Computed values

Within DFT (LDA), Al3GaP4 (P-43m) is found to have a formation energy of -0.55 eV atom⁻¹. Within DFT (PBE), Nb (Im-3m) is found to have an electronic DOS in a window of about ±0.2 eV centered on the Fermi energy of 1.532 states/eV per atom and a mean carrier speed at the Fermi energy of 5.561 10⁵ m/s. Within GW (G₀W₀@PBEsol), KI (Fm-3m) is found to have a computed energy gap of 6.14 eV. Measurements on it find a band gap of 6.32 eV (from Wannier series limit, n=1 and 2 lines, optical exciton series). InAlP2 (P-4m2) (+0.8% uniaxial strain along [110]) was studied in DFT (PBEsol), where its shear modulus (VRH average) equals 38.01 GPa, its aggregate Young's modulus Y (VRH) equals 97.64 GPa, its strain-induced change in total energy equals 0.317 meV atom⁻¹, its stress along the uniaxial loading direction (positive for tension) equals 0.569 GPa and its isotropic Poisson ratio (VRH) equals 0.284. NaLi2Sb (Fm-3m) was studied in r2SCAN+D3(BJ), where its formation energy equals -0.73 eV atom⁻¹. Within PET-OMat-S+D3(BJ) (machine-learned potential), MgZnO2 (P-4m2) (+1.6% biaxial strain in the (100) plane, other dimensions held) is found to have a strain-induced change in total energy of 5.453 meV atom⁻¹ and an average in-plane stress (tensile positive) of 4.392 GPa. zinc-blende SiC (+2.4% uniaxial strain along [110], other dimensions held) was studied in HSE06@PBE, where its computed E_g (direct) equals 5.503 eV. In the lab, unstrained SiC (3C, F-43m) shows a smallest direct gap of 6.0 eV (298 K). Within DFT (r2SCAN), beta-SnTe (remark: doubtful: the gap is so narrow that the bands may be crossed or inverted) is found to have a computed energy gap of 0.12 eV. Experimentally, SnTe (Fm-3m) has a band gap of 0.18 eV (rock salt). antifluorite Li2S (+4.5% shear strain between [110] and [001]) was studied in DFT (PBEsol), where its shear modulus (VRH average) equals 33.43 GPa, its aggregate Young's modulus Y (VRH) equals 79.24 GPa, its strain-induced change in total energy equals 3.250 meV atom⁻¹, its shear stress τ equals 1.532 GPa and its isotropic Poisson ratio (VRH) equals 0.185. WMoGe (P3m1) was studied in DFT (r2SCAN), where its mean carrier speed at the Fermi energy equals 2.993 10⁵ m/s, its orientationally averaged unscreened plasma frequency equals 3.901 eV, its intraband plasma frequency ω_p (E ∥ ab) equals 4.213 eV, its free-carrier plasma energy in the c direction equals 3.186 eV, its ρ × λ (directional average) equals 12.75 10⁻¹⁶ Ω m² and its basal-plane ρλ equals 11.06 10⁻¹⁶ Ω m². Within MACE-MPA-0 (machine-learned potential), B1 CdSe is found to have an energy relative to wurtzite of 151.2 meV atom⁻¹. Within DFT (LDA), half-Heusler ScPdSb (F-43m) is found to have a computed energy gap of 0.32 eV. Experiment gives it a band gap of 0.23 eV. Within DFT (PBEsol), MgCdSe2 (R3m) is found to have a formation energy of -0.88 eV atom⁻¹. L12 AlCu3 was studied in DFT (PBEsol), where its bulk modulus equals 150 GPa. Within DFT (PBEsol), NiAs-type CuSn (P63/mmc) is found to have an electrical resistivity at 300 K of 5.5 micro-ohm cm. Within DFT (LDA), NbRu2Ir (P4/mmm) is found to have an average volume per atom of 14.1 Å³ per atom. HfSiC2 (P3m1) (+3% uniaxial strain along [1-100]) was studied in PET-OMat-S (machine-learned potential), where its orientation-averaged phonon thermal conductivity at 300 K equals 23.34 W m-1 K-1, its phonon thermal conductivity perpendicular to the c-axis at 300 K equals 27.52 W m-1 K-1, its lattice thermal conductivity parallel to c (300 K) equals 14.98 W m-1 K-1 and its isotropic average of the lattice thermal conductivity tensor at 300 K in the absence of isotopic disorder equals 23.71 W m-1 K-1. antifluorite Ca2Si was studied in WC, where its computed energy gap equals 0.48 eV. Experiment gives Ca2Si (Pnma) a band gap of 0.9 eV (298 K). wurtzite BeO (P63mc) (at 12 GPa) was studied in DFT (LDA), where its hole eff. mass (directional harmonic avg.) equals 1.055 m_e. HfTi2N3 (I4/mmm) was studied in DFT (PBE), where its electronic DOS in a window of about ±0.2 eV centered on the Fermi energy equals 0.355 states/eV per atom. RbN3 (P4/mmm) (at 4 GPa) was studied in PBE0, where its computed energy gap equals 5.80 eV. Within TPSS, YLuV2O8 (I-4m2) (remark: doubtful: it includes the strain energy of another functional's geometry) is found to have a mixing energy relative to LuVO4 and YVO4 in the I41/amd structure of 1.736 meV atom⁻¹. Within DFT (r2SCAN), Mo2RuCu (P4mm) is found to have a formation energy of 0.22 eV atom⁻¹. Within DFT (PBE), wurtzite GaN (+0.75% biaxial strain in the (0001) plane) is found to have a strain-induced change in total energy of 1.474 meV atom⁻¹ and an average in-plane stress (tensile positive) of 2.941 GPa.